{"formula": "Be2SnGe2As2Te", "sg": "P-4m2", "xc": "r2SCAN+rVV10", "volume [A^3/atom]": 22.4}
{"formula": "YZrAsS", "sg": "P4/nmm", "xc": "r2SCAN", "volume [A^3/atom]": 20.8}
{"formula": "YOF (yttrium oxyfluoride)", "sg": "Pnma", "xc": "r2SCAN", "volume [A^3/atom]": 12.3, "observed": "YOF (R-3m): volume 13.10 Å³/atom (diffraction)"}
{"formula": "NaSnP", "sg": "R-3m", "xc": "r2SCAN+rVV10", "volume [A^3/atom]": 25.0}
{"formula": "Sc6AsSe5", "sg": "C2/m", "xc": "r2SCAN+rVV10", "volume [A^3/atom]": 20.2}
{"formula": "Pb2ZrO6", "sg": "P42/mnm", "xc": "r2SCAN", "volume [A^3/atom]": 13.7}
{"formula": "Cs2SiTe3", "sg": "C2/m", "xc": "r2SCAN+rVV10", "volume [A^3/atom]": 43.5}
{"formula": "SrMgSi", "sg": "Pnma", "xc": "r2SCAN", "volume [A^3/atom]": 25.3}
{"formula": "RuSi2", "sg": "Cmce", "xc": "r2SCAN+rVV10", "volume [A^3/atom]": 13.9}
{"formula": "TlYThTe4", "sg": "P2/m", "xc": "r2SCAN+rVV10", "volume [A^3/atom]": 36.6}
{"formula": "Nb35WN18", "sg": "Cm", "xc": "r2SCAN", "volume [A^3/atom]": 13.4}
{"formula": "Bi4UNb10TcO36", "sg": "P-1", "xc": "r2SCAN", "volume [A^3/atom]": 13.1}
{"formula": "TlCu2PSe3", "sg": "P213", "xc": "r2SCAN+rVV10", "volume [A^3/atom]": 25.3}
{"formula": "Sr5In", "sg": "Cmcm", "xc": "r2SCAN", "volume [A^3/atom]": 49.0}
{"formula": "Nb4W9Se26", "sg": "P-62c", "xc": "r2SCAN+rVV10", "volume [A^3/atom]": 21.8}
{"formula": "Zr3Pb2C2", "sg": "R-3m", "xc": "r2SCAN+rVV10", "volume [A^3/atom]": 18.4}
{"formula": "AuSnO4", "sg": "Cmmm", "xc": "r2SCAN", "volume [A^3/atom]": 12.0}
{"formula": "FeIr8", "sg": "I4/mmm", "xc": "r2SCAN", "volume [A^3/atom]": 14.0}
{"formula": "Cd4PtO6", "sg": "R-3c", "xc": "r2SCAN", "volume [A^3/atom]": 13.3}
{"formula": "Sc2HfPt3SnSb2", "sg": "Cmc21", "xc": "r2SCAN+rVV10", "volume [A^3/atom]": 20.2}
{"formula": "KRu2Sb2", "sg": "I4/mmm", "xc": "r2SCAN+rVV10", "volume [A^3/atom]": 23.4}
{"formula": "PrPt", "sg": "Pnma", "xc": "r2SCAN", "volume [A^3/atom]": 24.6}
{"formula": "AlCr2N3", "sg": "P-3m1", "xc": "r2SCAN+rVV10", "volume [A^3/atom]": 8.6}
{"formula": "Fe2Si4O11", "sg": "P-1", "xc": "r2SCAN+U+rVV10", "volume [A^3/atom]": 13.7}